formula; space group; case; method; remark; result; experimental value
KSr2AsI2; P-6m2; -; DFT-PBEsol; -; "elastic stiffness c13 11.68 GPa; elastic stiffness c33 46.92 GPa; elastic stiffness c44 13.62 GPa; isotropic Poisson ratio (VRH) 0.264; longitudinal wave speed c_L in a polycrystal 3.195 km s⁻¹; isotropic aggregate V_S 1.810 km s⁻¹"; -
ZrVC2; P4/mmm, no. 123; -; DFT-PBEsol; -; "elastic stiffness c13 112.8 GPa; elastic stiffness c33 563.4 GPa; elastic stiffness c44 161.4 GPa; isotropic Poisson ratio (VRH) 0.219; longitudinal wave speed c_L in a polycrystal 8.834 km s⁻¹; isotropic aggregate V_S 5.300 km s⁻¹"; -
Ga4TeSeS2; P3m1; -; PBE+D3(BJ); -; "elastic stiffness c13 11.53 GPa; elastic stiffness c33 39.10 GPa; elastic stiffness c44 10.63 GPa"; -
Al4PAs3; R3m; -; DFT (LDA); -; "elastic stiffness c13 39.35 GPa; elastic stiffness c33 154.6 GPa; elastic stiffness c44 39.10 GPa; isotropic Poisson ratio (VRH) 0.260; empirically predicted hardness H_V 6.700 GPa; longitudinal wave speed c_L in a polycrystal 6.277 km s⁻¹"; -
KNa2AsO4; I-42m, no. 121; in the KAg2AsO4 lattice; DFT-PBEsol; -; "elastic stiffness c13 26.33 GPa; elastic stiffness c33 58.09 GPa; elastic stiffness c44 22.01 GPa; isotropic Poisson ratio (VRH) 0.274; longitudinal wave speed c_L in a polycrystal 4.777 km s⁻¹; isotropic aggregate V_S 2.664 km s⁻¹"; -
hcp Ru; -; -; DFT-PBEsol; -; "elastic stiffness c13 192.1 GPa; elastic stiffness c33 708.1 GPa; elastic stiffness c44 206.5 GPa; isotropic Poisson ratio (VRH) 0.244; longitudinal wave speed c_L in a polycrystal 7.124 km s⁻¹; isotropic aggregate V_S 4.148 km s⁻¹"; C13 = 168.2 GPa (hcp), C33 = 640.5 GPa, C44 = 189.2 GPa (hexagonal, single crystal, 293 K, ultrasonic), Poisson's ratio = 0.25 (hcp, 298 K, annealed), longitudinal speed of sound = 6530 m/s, transverse speed of sound = 3740 m/s (hcp)
Cd3Be3SSe5; P3m1, no. 156; -; DFT-PBEsol; -; "elastic stiffness c13 41.27 GPa; elastic stiffness c33 147.4 GPa; elastic stiffness c44 17.82 GPa; isotropic Poisson ratio (VRH) 0.331; longitudinal wave speed c_L in a polycrystal 4.288 km s⁻¹; isotropic aggregate V_S 2.155 km s⁻¹"; -
Cd2Zn2S3Se; P3m1, no. 156; -; DFT-PBE; -; "elastic stiffness c13 36.56 GPa; elastic stiffness c33 109.6 GPa; elastic stiffness c44 18.71 GPa; isotropic Poisson ratio (VRH) 0.328; longitudinal wave speed c_L in a polycrystal 4.273 km s⁻¹; isotropic aggregate V_S 2.162 km s⁻¹"; -
WMoS2Se2; P-6m2, no. 187; -; PBE+D3(BJ); -; "elastic stiffness c13 11.89 GPa; elastic stiffness c33 66.18 GPa; elastic stiffness c44 21.93 GPa; isotropic Poisson ratio (VRH) 0.200"; -
CsTlCl2; P-3m1, no. 164; -; DFT-PBE; -; "elastic stiffness c13 10.62 GPa; elastic stiffness c33 28.66 GPa; elastic stiffness c44 7.75 GPa; isotropic Poisson ratio (VRH) 0.321; longitudinal wave speed c_L in a polycrystal 2.306 km s⁻¹; isotropic aggregate V_S 1.184 km s⁻¹"; -
MoSn2; I4/mmm, no. 139; -; DFT-PBEsol; -; "elastic stiffness c13 86.23 GPa; elastic stiffness c33 233.1 GPa; elastic stiffness c44 115.7 GPa; isotropic Poisson ratio (VRH) 0.215; longitudinal wave speed c_L in a polycrystal 5.259 km s⁻¹; isotropic aggregate V_S 3.168 km s⁻¹"; -
ordered Sr0.5Ca0.5O; R-3m, no. 166; -; DFT (LDA); -; "elastic stiffness c13 71.25 GPa; elastic stiffness c33 206.5 GPa; elastic stiffness c44 80.15 GPa; isotropic Poisson ratio (VRH) 0.239; longitudinal wave speed c_L in a polycrystal 6.844 km s⁻¹; isotropic aggregate V_S 4.006 km s⁻¹"; -
TiS2; P-3m1, no. 164; -; PBE+D3(BJ); -; "elastic stiffness c13 12.14 GPa; elastic stiffness c33 60.57 GPa; elastic stiffness c44 21.42 GPa; isotropic Poisson ratio (VRH) 0.193"; -
NiRu; P4/mmm; -; DFT (LDA); -; "elastic stiffness c13 253.6 GPa; elastic stiffness c33 402.4 GPa; elastic stiffness c44 204.9 GPa; isotropic Poisson ratio (VRH) 0.307; longitudinal wave speed c_L in a polycrystal 6.620 km s⁻¹; isotropic aggregate V_S 3.496 km s⁻¹"; -
Mg2HgS2Se; P3m1, no. 156; -; DFT-PBEsol; -; "elastic stiffness c13 38.34 GPa; elastic stiffness c33 84.61 GPa; elastic stiffness c44 13.76 GPa; isotropic Poisson ratio (VRH) 0.367; longitudinal wave speed c_L in a polycrystal 4.138 km s⁻¹; isotropic aggregate V_S 1.895 km s⁻¹"; -
Al3P2As; P3m1; -; PBEsol+D3(BJ)-ATM; -; "elastic stiffness c13 47.51 GPa; elastic stiffness c33 162.6 GPa; elastic stiffness c44 38.21 GPa"; -
YGaO3; P3m1, no. 156; -; DFT-PBE; -; "elastic stiffness c13 42.86 GPa; elastic stiffness c33 44.10 GPa; elastic stiffness c44 41.65 GPa; isotropic Poisson ratio (VRH) 0.249; longitudinal wave speed c_L in a polycrystal 4.940 km s⁻¹; isotropic aggregate V_S 2.857 km s⁻¹"; -
Ga4TeSe2S; R3m; -; DFT (LDA); -; "elastic stiffness c13 15.56 GPa; elastic stiffness c33 38.78 GPa; elastic stiffness c44 11.06 GPa; isotropic Poisson ratio (VRH) 0.259"; -
KTlBr2; P-3m1, no. 164; -; DFT (r2SCAN); -; "elastic stiffness c13 13.94 GPa; elastic stiffness c33 30.57 GPa; elastic stiffness c44 11.75 GPa; isotropic Poisson ratio (VRH) 0.327; longitudinal wave speed c_L in a polycrystal 2.419 km s⁻¹; isotropic aggregate V_S 1.225 km s⁻¹"; -
TiMoRu2; P4/mmm; -; DFT-PBE; -; "elastic stiffness c13 193.5 GPa; elastic stiffness c33 338.0 GPa; elastic stiffness c44 110.0 GPa; isotropic Poisson ratio (VRH) 0.315; longitudinal wave speed c_L in a polycrystal 6.269 km s⁻¹; isotropic aggregate V_S 3.259 km s⁻¹"; -
KSr2AsCl2; P-6m2; -; DFT-PBEsol; -; "elastic stiffness c13 10.17 GPa; elastic stiffness c33 54.08 GPa; elastic stiffness c44 9.57 GPa; isotropic Poisson ratio (VRH) 0.286; longitudinal wave speed c_L in a polycrystal 3.700 km s⁻¹; isotropic aggregate V_S 2.024 km s⁻¹"; -
NiZnSn2; P-3m1, no. 164; -; DFT (LDA); -; "elastic stiffness c13 57.81 GPa; elastic stiffness c33 181.6 GPa; elastic stiffness c44 50.19 GPa; isotropic Poisson ratio (VRH) 0.307; longitudinal wave speed c_L in a polycrystal 4.278 km s⁻¹; isotropic aggregate V_S 2.255 km s⁻¹"; -
tetragonal FeS; -; in the FeSe lattice; rVV10; doubtful; "elastic stiffness c13 -0.79 GPa; elastic stiffness c33 4.19 GPa; elastic stiffness c44 2.98 GPa; isotropic Poisson ratio (VRH) 0.182"; -
Ba2SnZrO6; P4/mmm, no. 123; -; DFT (r2SCAN); -; "elastic stiffness c13 89.70 GPa; elastic stiffness c33 309.0 GPa; elastic stiffness c44 96.44 GPa; isotropic Poisson ratio (VRH) 0.241; longitudinal wave speed c_L in a polycrystal 6.664 km s⁻¹; isotropic aggregate V_S 3.895 km s⁻¹"; -
TiSi4C5; R3m, no. 160; -; GFN1-xTB (tight binding); -; "elastic stiffness c13 95.97 GPa; elastic stiffness c33 354.1 GPa; elastic stiffness c44 68.47 GPa; isotropic Poisson ratio (VRH) 0.282; longitudinal wave speed c_L in a polycrystal 9.982 km s⁻¹; isotropic aggregate V_S 5.497 km s⁻¹"; -
InGa3Al2P6; P3m1, no. 156; -; DFT-PBEsol; -; "elastic stiffness c13 39.33 GPa; elastic stiffness c33 175.9 GPa; elastic stiffness c44 36.22 GPa; isotropic Poisson ratio (VRH) 0.267; empirically predicted hardness H_V 6.782 GPa; longitudinal wave speed c_L in a polycrystal 6.172 km s⁻¹"; -
ScInN2; R-3m; -; DFT-PBE; -; "elastic stiffness c13 87.15 GPa; elastic stiffness c33 352.4 GPa; elastic stiffness c44 93.37 GPa; isotropic Poisson ratio (VRH) 0.243; longitudinal wave speed c_L in a polycrystal 7.176 km s⁻¹; isotropic aggregate V_S 4.180 km s⁻¹"; -
B2NP; P3m1, no. 156; -; DFT-PBE; -; "elastic stiffness c13 55.39 GPa; elastic stiffness c33 643.9 GPa; elastic stiffness c44 166.8 GPa"; -
delta′-NbN; P63/mmc; -; DFT (LDA); -; "elastic stiffness c13 193.4 GPa; elastic stiffness c33 688.9 GPa; elastic stiffness c44 224.1 GPa; isotropic Poisson ratio (VRH) 0.245; longitudinal wave speed c_L in a polycrystal 8.703 km s⁻¹; isotropic aggregate V_S 5.055 km s⁻¹"; NbN (hexagonal epsilon-NbN, P63/mmc): Poisson's ratio = 0.272 (ceramic, 300 K, ultrasonic interferometry), longitudinal speed of sound = 8.77 km/s (ceramic, 300 K, ultrasonic interferometry), transverse speed of sound = 4.91 km/s (ceramic, 300 K, ultrasonic interferometry)
PtAuSn2; P-3m1, no. 164; -; DFT-PBE; -; "elastic stiffness c13 75.03 GPa; elastic stiffness c33 159.4 GPa; elastic stiffness c44 30.07 GPa; isotropic Poisson ratio (VRH) 0.376; longitudinal wave speed c_L in a polycrystal 3.297 km s⁻¹; isotropic aggregate V_S 1.469 km s⁻¹"; -
ordered AlP0.6As0.4; I-4m2, no. 119; -; DFT-PBE; -; "elastic stiffness c13 56.08 GPa; elastic stiffness c33 115.9 GPa; elastic stiffness c44 56.50 GPa; isotropic Poisson ratio (VRH) 0.258; empirically predicted hardness H_V 6.660 GPa; longitudinal wave speed c_L in a polycrystal 6.869 km s⁻¹"; -
TiTaC2; P4/mmm; -; DFT-PBE; -; "elastic stiffness c13 110.3 GPa; elastic stiffness c33 666.8 GPa; elastic stiffness c44 191.3 GPa"; -